Simulation summary

Q: What does DFT (r2SCAN) give for MgZnIn₄O₈ (space group F4̄3m, cubic) (-2.25% [111] uniaxial strain)?
A: The lattice constant a is 8.908 Å, the density is 6.364 g/cm³, the mean distance to the nearest neighbour is 2.060 Å, the shortest distance from O to its first shell of neighbours is 2.000 Å, the longest distance from O to its first shell of neighbours is 2.182 Å and the mean transverse strain is 0.663 %.

Q: What does DFT (PBEsol) give for Li₉NS₃ (space group Pm3̄m, cubic)?
A: The lattice constant a is 5.455 Å, the density is 1.766 g/cm³ and the mean distance to the nearest neighbour is 2.198 Å.
When Li9NS3 (Pm-3m) is measured, a = 5.525 Å (powder X-ray diffraction).

Task: estimate the DFT (r2SCAN) result for CdZnGe2SbP3 (space group P1) (at 8 GPa).
Answer: lattice constant a 5.545 Å, lattice constant b 5.623 Å, lattice constant c 6.632 Å, density 5.300 g/cm³, mean distance to the nearest neighbour 2.336 Å and mean distance from the Ge site to its 4 nearest neighbours 2.353 Å

Task: estimate the r2SCAN+D3(BJ) result for ZrMoS3Te (space group P3m1).
Answer: lattice constant a 3.345 Å, lattice constant c 13.16 Å, density 5.352 g/cm³ and mean distance to the nearest neighbour 2.550 Å

Task: estimate the hybrid DFT (HSE06) result for RaCd2Sb2 (space group P-3m1) (at 4 GPa).
Answer: lattice constant a 4.719 Å, lattice constant c 8.090 Å, density 7.389 g/cm³, mean distance to the nearest neighbour 2.977 Å, shortest distance from Sb to its first shell of neighbours 2.852 Å and longest distance from Sb to its first shell of neighbours 2.932 Å

Q: What does DFT (r2SCAN) give for Sr₃Sc₂Cu₂O₅Se₂ (space group I4/mmm, tetragonal)?
A: The lattice constant a is 4.100 Å, the lattice constant c is 26.68 Å, the density is 5.316 g/cm³ and the mean distance to the nearest neighbour is 2.301 Å.

Q: What does hybrid DFT (HSE06) give for BaMgO₂ (space group P4/nmm, tetragonal) (at 4 GPa)?
A: The lattice constant a is 3.885 Å, the lattice constant c is 7.663 Å, the density is 5.558 g/cm³, the mean distance to the nearest neighbour is 2.156 Å, the shortest distance from Mg to its first shell of neighbours is 2.004 Å and the longest distance from Mg to its first shell of neighbours is 2.037 Å.

Q: What does DFT (r2SCAN) give for fcc Ca (space group Fm-3m) (-1.5% uniaxial strain along [111])?
A: The lattice constant a is 5.547 Å, the density is 1.560 g/cm³, the mean distance to the nearest neighbour is 3.900 Å, the shortest distance from Ca to its first shell of neighbours is 3.900 Å, the longest distance from Ca to its first shell of neighbours is 3.945 Å and the mean transverse strain is 0.225 %.
Experiment gives unstrained Ca (cubic, Fm-3m) a density of 1.54 g/cm³. Experiment gives unstrained Ca (fcc, Fm-3m) a = 5.588 Å.

Task: estimate the DFT (r2SCAN) result for Pd₃Se₂ (space group R32, rhombohedral) (at 7.5 GPa).
Answer: lattice constant a 6.336 Å, lattice constant c 7.645 Å, density 8.943 g/cm³, mean distance to the nearest neighbour 2.486 Å, shortest distance from Pd to its first shell of neighbours 2.486 Å and longest distance from Pd to its first shell of neighbours 2.731 Å

Task: estimate the DFT (PBEsol) result for Rb₂HfBr₆ (space group I4/m, tetragonal).
Answer: lattice constant a 7.461 Å, lattice constant c 10.74 Å, density 4.605 g/cm³, mean distance to the nearest neighbour 2.818 Å and mean distance from Rb to its 12 nearest neighbours 3.756 Å

Q: What does DFT (r2SCAN) give for FrKF₂ (space group R3̄m, rhombohedral) (-3.6% (0001) biaxial strain)?
A: The lattice constant a is 3.910 Å, the lattice constant c is 20.72 Å, the density is 5.450 g/cm³, the mean distance to the nearest neighbour is 2.773 Å, the shortest distance from Fr to its first shell of neighbours is 3.001 Å and the longest distance from Fr to its first shell of neighbours is 3.001 Å.

Task: estimate the hybrid DFT (HSE06) result for KCuO (space group I4/mmm, tetragonal) (+1.5% (001) biaxial strain).
Answer: lattice constant a 9.500 Å, lattice constant c 5.452 Å, density 3.203 g/cm³, mean distance to the nearest neighbour 2.140 Å, shortest distance from Cu to its first shell of neighbours 1.832 Å and longest distance from Cu to its first shell of neighbours 1.832 Å
Experimentally, unstrained KCuO (I4/mmm) has a = 9.35, c = 5.44 Å (diffraction). Experimentally, unstrained KCuO (KAgO type, I-4m2) has a density of 3.32 g/cm³ (X-ray density).

Q: What does DFT (PBEsol) give for NaAsS₂ (space group C2/c, monoclinic)?
A: The lattice constant a is 7.770 Å, the lattice constant b is 8.158 Å, the lattice constant c is 6.466 Å, the density is 3.089 g/cm³, the mean distance to the nearest neighbour is 2.407 Å and the β of the conventional cell is 121.8 °.
In experiments on NaAsS2 (monoclinic, P21/c), the density is 2.86 g/cm³ (directly measured density).

Task: estimate the DFT (r2SCAN) result for TiSiC2 (space group R3m) (+0.5% uniaxial strain along [0001]).
Answer: lattice constant a 3.180 Å, lattice constant c 16.11 Å, density 3.530 g/cm³, mean distance to the nearest neighbour 1.933 Å, shortest distance from C to its first shell of neighbours 1.903 Å and longest distance from C to its first shell of neighbours 2.091 Å

Q: What does DFT (r2SCAN) give for RuAl₅ (space group P6̄2m, hexagonal)?
A: The lattice constant a is 4.748 Å, the lattice constant c is 4.492 Å, the density is 4.468 g/cm³ and the mean distance to the nearest neighbour is 2.675 Å.

Task: estimate the DFT (r2SCAN) result for NaCl-type SrS (-0.8% [111] uniaxial strain).
Answer: lattice constant a 6.040 Å, density 3.609 g/cm³, mean distance to the nearest neighbour 3.020 Å, shortest distance from S to its first shell of neighbours 3.020 Å, longest distance from S to its first shell of neighbours 3.020 Å and mean transverse strain 0.224 %
Experiment gives unstrained SrS (Fm-3m) a = 6.02 Å (298 K) and a density of 3.643 g/cm³.